potassium lanthanum tantalum oxide (KLa₂TaO₆) in No. 12, point defect F_O (site 1 of 4), 1 in 24
functional: SevenNet-0 (machine-learned potential)
ΔE_sub: -0.29 eV

magnesium palladium platinum boride (Mg₂Pd₂Pt₄B) in No. 139
functional: LAK
remark: doubtful: it includes the strain energy of another functional's geometry
mixing energy relative to Mg₂Pt₆B and Mg₂Pd₆B in the Fm-3m structure: -31.16 meV per atom

FePt₂ intermetallic in No. 189, (10-10) surface plane, 19.1 Å film
functional: DFT (PBEsol)
WF: 5.20 eV

PtSn2Nb2S10 in Cm
functional: r²SCAN+D3(BJ)
formation energy: -0.79 eV per atom

copper chromium selenide (Cu₄CrSe₄) in No. 121, point defect In_Cr, 1 in 4
functional: DFT (PBEsol)
length of lattice vector a: 5.515 Å
c-axis lattice parameter: 11.26 Å
⟨dNN⟩ (dopant site, 4-fold coordination): 2.599 Å
relative change in mean atomic volume: 2.031 %

Cd₄Hg₂S₅Te in No. 21
functional: evGW@r²SCAN
theoretical widest DOS gap near the Fermi level EF: 0.894 eV
theoretical highest occupied to lowest unoccupied eigenvalue gap: 0.894 eV

PdSi3P4 in I-42m, neutral P-on-Si antisite (site 1 of 2), 32-atom cell, from the pure elements
functional: HSE06 hybrid DFT
remark: doubtful: it includes the strain energy of another functional's geometry
E_f: 1.78 eV

Mg4NiZn in Fmmm, Au substituting for Zn, 1 in 4
functional: r²SCAN+SOC
remark: doubtful: it includes the strain energy of another functional's geometry
ΔE_sub: -1.31 eV

Fe₄Pt₃Pd₂ intermetallic in No. 12, (001) surface plane, 7.7 Å film
functional: TM
DOS within ~0.2 eV of EF: 0.714 states/eV per atom
spin polarisation of the electronic states near the Fermi level: -59.00 %
largest single-site spin moment (m_max): 3.251 Bohr magnetons

barium strontium magnesium silicide (BaSrMg₂Si₂) in No. 99, neutral point defect Va_Ba, 24-atom cell
functional: optPBE-vdW
DOS within ~0.4 eV of EF: 0.406 states/eV per atom

Au2GaSn2 in Cmc21
functional: PET-OMat-S (machine-learned potential)
minimum optical phonon frequency ω_min at the Γ point (imaginary modes negative): 18.61 cm^-1

hexagonal lithium peroxide
functional: TPSSh
theoretical widest DOS gap near the Fermi level EF: 3.601 eV
theoretical highest occupied to lowest unoccupied eigenvalue gap: 3.601 eV
measured: optical gap = 3.0 eV (powder, 295 K, UV/Vis diffuse reflectance)

SrCu₂Al₃ intermetallic in No. 63, neutral point defect Bᵢ, 24-atom cell, from the pure elements
functional: optB88-vdW
remark: doubtful: it includes the strain energy of another functional's geometry
E_f: 1.23 eV

copper gallium aluminum telluride (Cu₂GaAlTe₄) in No. 121, neutral point defect Va_Te, 32-atom cell
functional: HSE06 hybrid DFT
theoretical widest DOS gap near the Fermi level EF: 0.881 eV
theoretical highest occupied to lowest unoccupied eigenvalue gap: 0.881 eV
measured: Cu2GaAlTe4 (alloy, I-42d): band gap = 1.45 eV (nanostructure)

rubidium manganese hydride (Rb₃MnH₅) in No. 140, neutral point defect Va_Mn, 36-atom cell
functional: DFT-LDA
remark: not the ground state
net magnetic moment of the simulation cell (spin only): 13 Bohr magnetons
largest single-site spin moment (m_max): 4.637 Bohr magnetons

ZrRhNiIn intermetallic in No. 216, point defect Ga_In, 1 in 8
functional: HSE06 hybrid DFT
DOS within ~0.4 eV of EF: 0.592 states/eV per atom

Sn₂GeSSe₅ in No. 8
functional: rev-vdW-DF2
formation energy: -0.28 eV per atom

rock-salt InSe in Fm-3m, (001) surface, 17.4 Å film
functional: r²SCAN+SOC
WF: 4.25 eV
measured: InSe (R3m): work function = 4.5 eV ((001) face, XPS secondary-electron cutoff)

TaRu₆Ga₅ intermetallic in No. 65, (010) surface plane, 12.8 Å film
functional: rMS-RPBEl
WF: 4.51 eV

barium zirconium titanium nitride (Ba₂ZrTiN₄) in No. 99, point defect O_N (next to 1 Zr), 1 in 16
functional: HSE06 hybrid DFT
remark: doubtful
theoretical widest DOS gap near the Fermi level EF: 1.722 eV
net magnetic moment of the simulation cell (spin only): 0.249 Bohr magnetons
largest single-site spin moment (m_max): 0.006 Bohr magnetons

Sc3Te4 in Pbam, Br substituting for Te (4-fold site), 1 in 16
functional: DFT-LDA
DOS within ~0.4 eV of EF: 0.508 states/eV per atom

chalcopyrite cadmium germanium arsenide in No. 122, point defect Ru_Ge, 10% Ru
functional: HSE06 hybrid DFT
theoretical widest DOS gap near the Fermi level EF: 0.674 eV
theoretical highest occupied to lowest unoccupied eigenvalue gap: 0.674 eV
measured: undoped CdGeAs2 (I-42d): band gap = 0.57 eV

Ti₄FeNi intermetallic in No. 123, (101) surface plane, 11.3 Å film
functional: r2SCAN meta-GGA
average distance from each atom to its closest neighbor: 2.461 Å
slab thickness between the outermost nuclei: 10.60 Å
smallest interatomic separation: 2.228 Å

CaLaPd₄Ga₂ intermetallic, (11-20)-oriented film, about 9 Å thick, with Sr for the outermost Ca
functional: r2SCAN meta-GGA
WF: 3.27 eV

Au₅Ag₂In₃ intermetallic in No. 15, (001) surface plane, 5.2 Å film
functional: SOGGA
theoretical bandgap: 0.00 eV

pentavanadium octasulfide in No. 12, point defect Zn_S (site 2 of 3), 1 in 16
functional: HSE12
remark: doubtful: the cell isn't fully relaxed
theoretical widest DOS gap near the Fermi level EF: 0.981 eV
theoretical highest occupied to lowest unoccupied eigenvalue gap: 0.981 eV
net magnetic moment of the simulation cell (spin only): 20 Bohr magnetons
largest single-site spin moment (m_max): 2.011 Bohr magnetons

yttrium copper oxide (Y₃CuO₆) in No. 2, point defect Lu_Y (6-fold site), 1 in 9
functional: HSE12
theoretical highest occupied to lowest unoccupied eigenvalue gap: 2.817 eV

Mn₃Al₃SiGe₂ in No. 42
functional: r2SCAN meta-GGA
D_calc: 6.208 g/cc
average distance from each atom to its closest neighbor: 2.471 Å
length of lattice vector a: 4.333 Å
unit-cell parameter b: 13.00 Å
c-axis lattice parameter: 7.961 Å
avg. distance from Si to its 14 NNs: 2.702 Å

α-molybdenum trioxide, point defect Fe_Mo, 6.25% Fe
functional: DFT-LDA
remark: doubtful: the cells may differ in a second way, such as a distortion that only some of them made, so their differences needn't come from the stated change
net magnetic moment of the simulation cell (spin only): 4 Bohr magnetons
largest single-site spin moment (m_max): 3.126 Bohr magnetons

Ta₃Mo intermetallic in No. 2, neutral point defect Va_Mo, 32-atom cell, Ta-rich
functional: PET-MAD-S 1.6 (machine-learned potential)
E_f: 3.21 eV

Zn₇Al intermetallic in No. 139, (100) surface plane, 7.7 Å film
functional: r2SCAN meta-GGA
E_surf: 1.10 J m-2

TiTaMoAl in P4mm, Nb substituting for Ta, 1 in 8
functional: r2SCAN meta-GGA
ΔE_sub: -0.02 eV